DFT results

johannsenite (CaMnSi2O6)
functional: r2SCAN
bulk modulus: 108 GPa
shear modulus: 58 GPa
Young's modulus: 147 GPa
experiment: bulk modulus 97.3 GPa (single crystal, high-pressure single-crystal X-ray diffraction)

CeSiO4 in I41/amd
functional: r2SCAN
bulk modulus: 168 GPa
shear modulus: 62 GPa
Young's modulus: 165 GPa
experiment: bulk modulus 171 GPa (zircon, powder, 300 K, high-pressure synchrotron XRD)

Ti2VO5 in C2/c
functional: r2SCAN
bulk modulus: 197 GPa
shear modulus: 88 GPa
Young's modulus: 230 GPa

Ni2Mo3O8 in #186
functional: r2SCAN
bulk modulus: 191 GPa
shear modulus: 55 GPa
Young's modulus: 149 GPa

In2Sn3S7 in P21/m
functional: r2SCAN
bulk modulus: 39 GPa
shear modulus: 24 GPa
Young's modulus: 59 GPa

Ca2MnWO6 in #146
functional: r2SCAN
bulk modulus: 122 GPa
shear modulus: 55 GPa
Young's modulus: 144 GPa